DFT results

r2SCAN+D3(BJ) run on Sr2TeBr2 (space group #166), +2.25% uniaxial strain along [0001] (remark: without LO-TO splitting) finished: highest optical phonon frequency at Γ = 162 cm-1
r²SCAN run on Ag3Rh (space group P63/mmc) finished: volume per atom = 16.4 Å³/atom
HSE12s run on CaPdAu (space group Imma) finished: volume per atom = 20.3 Å³/atom
r²SCAN run on K4CuP2S8 (space group P-1) (remark: doubtful) finished: electron effective mass = 2.98 mₑ
optPBE-vdW run on TiMo2Si2C5 (space group #160) finished: volume per atom = 12.0 Å³/atom
PBE0-1/3 run on Cu2SiS3 (space group #36) finished: computed electronic band gap = 3.90 eV; vs expt.: Cu2SiS3 (phase not stated): band gap 2.56 eV
r2SCAN+D3(BJ)-ATM run on Hf3TaN3 (space group #160) finished: DOS within ~0.2 eV of EF = 0.387 states/eV per atom
PET-OMat-S (machine-learned potential) run on AuAgCuZn (space group #216) finished: volume per atom = 15.4 Å³/atom
HSE run on MgYPtGe2 (space group I-4m2) finished: lowest optical phonon frequency at Γ (imaginary shown as negative) = 77.94 cm-1
MACE-MPA-0 (machine-learned potential) run on AgSeO3 (space group #11), +3% biaxial strain in the (001) plane (remark: without LO-TO splitting) finished: highest optical phonon frequency at Γ = 808 cm-1
SevenNet-l3i5 (machine-learned potential) run on zinc sulphide (space group #156), +2.4% biaxial strain in the (0001) plane finished: volume per atom = 20.9 Å³/atom; vs expt.: unstrained ZnS (4-layer polytype, P63mc): volume 19.81 Å³/atom (diffraction)
HSE run on ZrRuAg2 (space group #139) (remark: without LO-TO splitting) finished: highest optical phonon frequency at Γ = 211 cm-1
r²SCAN run on SrPdTe (space group #216) finished: computed min. direct gap = 0.520 eV
B3PW91 run on Rb2GeCl5Br (space group #107) finished: computed electronic band gap = 3.46 eV
AM05 run on GaSiO3 (space group #162) finished: hole effective mass (harmonic mean over directions) = 0.589 mₑ
r²SCAN run on Ti2Ge3C5 (space group #160) (remark: doubtful) finished: κph ∥ c at 300 K = 42.88 W/mK
SCAN run on TaSi2C3 (space group #156), -1% uniaxial strain along [0001] finished: DOS within ~0.2 eV of EF = 0.338 states/eV per atom
r²SCAN run on Ga5N2As3 (space group #119) finished: unit-cell edge length a = 3.713 Å, cell parameter along the c axis = 25.30 Å, crystal density = 5.727 g/cm^3, ⟨dNN⟩ = 2.224 Å
SOGGA run on RaPtBr6 (space group #166) finished: computed electronic band gap = 0.68 eV
DFT-LDA run on tin carbide (space group #8) finished: volume per atom = 15.5 Å³/atom
EAM (force field) run on L12 PtCu3, at 3 GPa (remark: without LO-TO splitting) finished: highest optical phonon frequency at Γ = 281 cm-1
WC run on TiWPtCu (space group #47) finished: DOS within ~0.2 eV of EF = 0.768 states/eV per atom, mean magnitude of the group velocity on the Fermi surface = 4.100 10⁵ m/s
MACE-MPA-0 (machine-learned potential) run on Zr6C2B (space group P-31m) (remark: without LO-TO splitting) finished: highest optical phonon frequency at Γ = 482 cm-1
DFT-LDA run on ScGa4N5 (space group #119) finished: hole effective mass (harmonic mean over directions) = 0.729 mₑ
SOGGA run on Fe3Co2 (space group #69) finished: magnetic moment per atom = 2.20 μ_B/atom
HSE run on MgHgO2 (space group #166) finished: lowest optical phonon frequency at Γ (imaginary shown as negative) = 137.3 cm-1
r²SCAN run on ZrAlSe (space group #129) finished: lowest optical phonon frequency at Γ (imaginary shown as negative) = 98.89 cm-1
r2SCANh run on InGaAlN3 (space group P63mc) finished: computed electronic band gap = 2.01 eV
HSE12s run on Ge3C (space group P-3m1) finished: Debye temperature from elastic constants = 447.4 K
HSE run on GaAl3As3Sb (space group #156) finished: ΔEf = -0.46 eV atom⁻¹
DFT-LDA run on MoN2F4 (space group #2), +1.6% uniaxial strain along [100] finished: magnetic moment per atom = 0.29 μ_B/atom
DSH run on cesium iodate (space group #31) finished: computed min. direct gap = 5.086 eV, median optical transition energy = 10.64 eV; vs expt.: CsIO3 (R3m): band gap 4.2 eV (powder)